DFT results

## HfMo$_{2}$CN$_{2}$ in I4mm, no. 107
MACE-MPA-0 (machine-learned potential) results
volume: 11.0 Å³ per atom

## Si$_{5}$C in P3m1, no. 156
DFT (LDA) results
volume: 16.3 Å³ per atom

## ordered ZrS$_{1.5}$Te$_{0.5}$ in Pmn2$_{1}$, no. 31
rVV10 results
volume: 26.2 Å³ per atom

## Rb$_{2}$CuAgZn$_{2}$Se$_{4}$ in C2/m, no. 12, uniaxial strain ε = -0.8% along [100]
DFT-r2SCAN results
volume: 26.8 Å³ per atom

## SrP in Immm, no. 71
DFT-PBEsol results
volume: 29.2 Å³ per atom
measured: SrP (P-62m): volume = 28.14 Å³/atom (diffraction)

## InGa$_{3}$P$_{3}$As in Amm2, no. 38, uniaxial strain ε = +0.5% along [001]
DFT-PBEsol results
volume: 22.0 Å³ per atom

## HfPbSe$_{3}$Te in P3m1, no. 156, under biaxial strain of +2.4% in the (0001) plane
SCAN+rVV10 results
volume: 28.6 Å³ per atom

## SrPb$_{3}$O$_{4}$ in I4mm, no. 107
DFT-r2SCAN results
volume: 20.5 Å³ per atom

## Ca$_{6}$Te$_{2}$S$_{3}$Se in C2, no. 5
DFT-PBEsol results
volume: 25.7 Å³ per atom

## CaGeO3 in R-3
rigid-ion Morse (force field) results
volume: 11.6 Å³ per atom
measured: CaGeO3 (Pnma): volume = 10.32 Å³/atom (diffraction)

## LaRhCo$_{2}$ in R$\bar{3}$m, no. 166
DFT-PBEsol results
volume: 18.0 Å³ per atom

## K$_{2}$Tl$_{2}$SeS$_{3}$ in Fmm2, no. 42
DFT-r2SCAN results
volume: 27.3 Å³ per atom

## MgHg2SSe2 in P3m1
WC results
volume: 21.1 Å³ per atom

## InAl$_{2}$BP$_{4}$ in R3m, no. 160
DFT-r2SCAN results
volume: 19.6 Å³ per atom

## TiNbZn2 in P4/mmm, +2% uniaxial strain along [100]
PET-MAD-S 1.6 (machine-learned potential) results
volume: 15.5 Å³ per atom

## ScPt$_{2}$Sn in P4/mmm, no. 123
HISS+SOC results
volume: 17.6 Å³ per atom
measured: ScPt2Sn (Fm-3m): volume = 17.28 Å³/atom (diffraction)

## SrZn$_{2}$P$_{2}$ in I4/mmm, no. 139
MACE-MPA-0 (machine-learned potential) results
volume: 20.8 Å³ per atom

## Sn$_{3}$Si$_{6}$C in Imm2, no. 44, under biaxial strain of +2% in the (001) plane
rev-vdW-DF2 results
volume: 22.8 Å³ per atom

## ZrPtZn$_{2}$ in Cmcm, no. 63
DFT-PBEsol results
volume: 16.1 Å³ per atom

## 2H-TaS$_{2}$ in P6$_{3}$/mmc, no. 194, uniaxial strain ε = -1.5% along [11$\bar{2}$0]
HSE06+D3(BJ) results
volume: 17.8 Å³ per atom
measured: unstrained TaS2 (P63/mmc): volume = 19.18 Å³/atom (diffraction)

## AlBr$_8$InY$_2$ in P$\bar{1}$
rVV10 results
volume: 34.3 Å³ per atom

## Cs$_{2}$Ag$_{2}$Cd$_{2}$Te$_{3}$Se in C2, no. 5
r2SCAN-L results
volume: 33.3 Å³ per atom

## CdCuOS in P4/nmm, no. 129, under biaxial strain of +0.75% in the (100) plane
optB88-vdW results
volume: 16.7 Å³ per atom

## K$_{3}$Ag$_{3}$P$_{2}$ in R$\bar{3}$m, no. 166
r2SCAN+D4 results
volume: 26.0 Å³ per atom

## TiNb$_{5}$Fe$_{4}$Pd$_{2}$ in I4/mmm, no. 139
DFT-r2SCAN results
volume: 14.5 Å³ per atom

## In4As3P in Cm
PET-MAD-S 1.6 (machine-learned potential) results
volume: 27.7 Å³ per atom

## HfTiSe2Te2 in P2/m, -2% uniaxial strain along [010]
HSE06+D3(BJ) results
volume: 24.2 Å³ per atom

## ordered MoSe$_{1.5}$Te$_{0.5}$ in P$\bar{6}$m2, no. 187
r2SCAN+D3(BJ) results
volume: 21.6 Å³ per atom

## MnPd$_{2}$Pb in Fm$\bar{3}$m, no. 225
LAK results
volume: 18.8 Å³ per atom

## Cu$_{2}$ZnSiSe$_{2}$Te$_{2}$ in Fmm2, no. 42, uniaxial strain ε = -1% along [001]
DFT-r2SCAN results
volume: 23.7 Å³ per atom

## VTaGe$_{4}$ in C2/m, no. 12, at 10 GPa
optB88-vdW results
volume: 15.2 Å³ per atom

## VRh$_{3}$ in Pm$\bar{3}$m, no. 221, uniaxial strain ε = -0.75% along [111]
DFT-PBEsol results
volume: 13.2 Å³ per atom
measured: unstrained VRh3 (Pm-3m): volume = 13.66 Å³/atom (diffraction)